orthorhombic K2ZnTe2 [Ibam, No. 72], gap: G0W0, wavelength: 589, thickness: 500; G0W0 from r2SCAN; calculated Eg (G0W0, target gap for shifting the spectrum): 3.61 eV [lab value: band gap 3.0 eV (powder, optical)]